* cubic Mg3Al2Si3O12 [Ia-3d]: r2SCAN meta-GGA bandgap pressure coefficient αP 47.3 meV/GPa, calculated hydrostatic deformation potential of the gap (dE_g/dlnV) -8.33 eV, calculated logarithmic volume derivative of the minimum direct bandgap -9.37 eV, bulk modulus of elasticity 176 GPa; vs measured: bulk modulus = 176.6 GPa (pyrope, adiabatic)
* triclinic C6H18FeHgN4Sb2Se5 [P-1]: r2SCAN+rVV10 bandgap pressure coefficient αP -0.2 meV/GPa, calculated hydrostatic deformation potential of the gap (dE_g/dlnV) 0.00 eV, calculated logarithmic volume derivative of the minimum direct bandgap -0.01 eV, logarithmic volume derivative of the magnetic moment 0.02, bulk modulus of elasticity 17.5 GPa
* TiS3 [P21/m]: r2SCAN+rVV10 bandgap pressure coefficient αP 7.0 meV/GPa, calculated hydrostatic deformation potential of the gap (dE_g/dlnV) -0.28 eV, calculated logarithmic volume derivative of the minimum direct bandgap -0.56 eV, bulk modulus of elasticity 39.3 GPa
* orthorhombic K3EuSi3O8(OH)2 [Pnma]: r2SCAN meta-GGA bandgap pressure coefficient αP 11.7 meV/GPa, calculated hydrostatic deformation potential of the gap (dE_g/dlnV) -0.56 eV, calculated logarithmic volume derivative of the minimum direct bandgap -0.37 eV, logarithmic volume derivative of the magnetic moment 0.05, bulk modulus of elasticity 47.8 GPa
* monoclinic ZnSO4·H2O [C2/c]: r2SCAN meta-GGA bandgap pressure coefficient αP 75.4 meV/GPa, calculated hydrostatic deformation potential of the gap (dE_g/dlnV) -4.27 eV, calculated logarithmic volume derivative of the minimum direct bandgap -4.27 eV, bulk modulus of elasticity 56.6 GPa
* Bi2O3 [P21/c]: r2SCAN meta-GGA bandgap pressure coefficient αP 12.2 meV/GPa, calculated hydrostatic deformation potential of the gap (dE_g/dlnV) -0.42 eV, calculated logarithmic volume derivative of the minimum direct bandgap -0.66 eV, bulk modulus of elasticity 34.5 GPa; vs measured: Bi2O3 (alpha, monoclinic, P21/c): bulk modulus = 85.4 GPa (powder, 300 K, high-pressure synchrotron XRD)
* trigonal ZnCoSnF6 [P312]: r2SCAN+U bandgap pressure coefficient αP -82.3 meV/GPa, calculated hydrostatic deformation potential of the gap (dE_g/dlnV) 6.09 eV, calculated logarithmic volume derivative of the minimum direct bandgap 6.28 eV, logarithmic volume derivative of the magnetic moment 0.00, bulk modulus of elasticity 74.0 GPa
* monoclinic Cs2Cu3TiF12 [P2_1/c]: r2SCAN meta-GGA bandgap pressure coefficient αP -38.2 meV/GPa, calculated hydrostatic deformation potential of the gap (dE_g/dlnV) 1.20 eV, calculated logarithmic volume derivative of the minimum direct bandgap 1.24 eV, logarithmic volume derivative of the magnetic moment -0.07, bulk modulus of elasticity 31.5 GPa
* C4H10N4Si [P21]: r2SCAN+rVV10 bandgap pressure coefficient αP -24.5 meV/GPa, calculated hydrostatic deformation potential of the gap (dE_g/dlnV) 0.22 eV, calculated logarithmic volume derivative of the minimum direct bandgap 0.22 eV, bulk modulus of elasticity 9.1 GPa
* LaAuOS [Cmme]: r2SCAN meta-GGA bandgap pressure coefficient αP -16.2 meV/GPa, calculated hydrostatic deformation potential of the gap (dE_g/dlnV) 1.33 eV, calculated logarithmic volume derivative of the minimum direct bandgap 0.93 eV, bulk modulus of elasticity 82.1 GPa
* cubic PtGeSe [P2_13]: r2SCAN meta-GGA bandgap pressure coefficient αP 26.9 meV/GPa, calculated hydrostatic deformation potential of the gap (dE_g/dlnV) -3.65 eV, calculated logarithmic volume derivative of the minimum direct bandgap -1.98 eV, bulk modulus of elasticity 135 GPa
* monoclinic C12H8O4Pb [C2/c]: r2SCAN+rVV10 bandgap pressure coefficient αP -91.1 meV/GPa, calculated hydrostatic deformation potential of the gap (dE_g/dlnV) 1.70 eV, calculated logarithmic volume derivative of the minimum direct bandgap 1.61 eV, bulk modulus of elasticity 18.7 GPa
* C5H4AgF3N2O3S [C2/c]: r2SCAN+rVV10 bandgap pressure coefficient αP 34.9 meV/GPa, calculated hydrostatic deformation potential of the gap (dE_g/dlnV) -0.50 eV, calculated logarithmic volume derivative of the minimum direct bandgap -0.50 eV, bulk modulus of elasticity 14.2 GPa
* orthorhombic RbAgMgSe2 [Cmme]: r2SCAN+rVV10 bandgap pressure coefficient αP 51.9 meV/GPa, calculated hydrostatic deformation potential of the gap (dE_g/dlnV) -1.21 eV, calculated logarithmic volume derivative of the minimum direct bandgap -1.21 eV, bulk modulus of elasticity 23.4 GPa
* MgAgAs-type ErAuSn: r2SCAN meta-GGA (remark: 4f levels left out) bandgap pressure coefficient αP 8.0 meV/GPa, calculated hydrostatic deformation potential of the gap (dE_g/dlnV) -0.75 eV, calculated logarithmic volume derivative of the minimum direct bandgap -8.32 eV, bulk modulus of elasticity 93.8 GPa
* hexagonal SrBi2O6 [P6_3/mcm]: r2SCAN meta-GGA bandgap pressure coefficient αP 27.2 meV/GPa, calculated hydrostatic deformation potential of the gap (dE_g/dlnV) -2.13 eV, calculated logarithmic volume derivative of the minimum direct bandgap -2.48 eV, bulk modulus of elasticity 78.2 GPa
* SbB2O4F [P32]: r2SCAN meta-GGA bandgap pressure coefficient αP 12.8 meV/GPa, calculated hydrostatic deformation potential of the gap (dE_g/dlnV) -0.98 eV, calculated logarithmic volume derivative of the minimum direct bandgap -0.98 eV, bulk modulus of elasticity 76.5 GPa
* Na2PdP2O7 [C2/c]: r2SCAN meta-GGA bandgap pressure coefficient αP 17.2 meV/GPa, calculated hydrostatic deformation potential of the gap (dE_g/dlnV) -0.77 eV, calculated logarithmic volume derivative of the minimum direct bandgap -1.02 eV, bulk modulus of elasticity 45.0 GPa
* hexagonal Ba7H12Br2 [P-6]: r2SCAN meta-GGA bandgap pressure coefficient αP -29.3 meV/GPa, calculated hydrostatic deformation potential of the gap (dE_g/dlnV) 0.92 eV, calculated logarithmic volume derivative of the minimum direct bandgap 1.25 eV, bulk modulus of elasticity 31.5 GPa
* triclinic C13H13AgN2O2S [P-1]: r2SCAN+rVV10 bandgap pressure coefficient αP -116 meV/GPa, calculated hydrostatic deformation potential of the gap (dE_g/dlnV) 1.49 eV, calculated logarithmic volume derivative of the minimum direct bandgap 0.16 eV, bulk modulus of elasticity 12.9 GPa
* Ba2ZnO3 [C2/c]: r2SCAN meta-GGA bandgap pressure coefficient αP 100 meV/GPa, calculated hydrostatic deformation potential of the gap (dE_g/dlnV) -5.46 eV, calculated logarithmic volume derivative of the minimum direct bandgap -4.97 eV, bulk modulus of elasticity 54.5 GPa
* monoclinic C6H6N4 [P2_1/c]: r2SCAN+rVV10 bandgap pressure coefficient αP -149 meV/GPa, calculated hydrostatic deformation potential of the gap (dE_g/dlnV) 1.68 eV, calculated logarithmic volume derivative of the minimum direct bandgap 1.50 eV, bulk modulus of elasticity 11.3 GPa
* monoclinic C4H10N4O6 [P2_1/c]: r2SCAN+rVV10 bandgap pressure coefficient αP -32.3 meV/GPa, calculated hydrostatic deformation potential of the gap (dE_g/dlnV) 0.55 eV, calculated logarithmic volume derivative of the minimum direct bandgap 0.55 eV, bulk modulus of elasticity 16.9 GPa
* hexagonal Mo2Te3Se [P-6m2]: r2SCAN+rVV10 bandgap pressure coefficient αP 34.6 meV/GPa, calculated hydrostatic deformation potential of the gap (dE_g/dlnV) -1.21 eV, calculated logarithmic volume derivative of the minimum direct bandgap -1.21 eV, bulk modulus of elasticity 34.9 GPa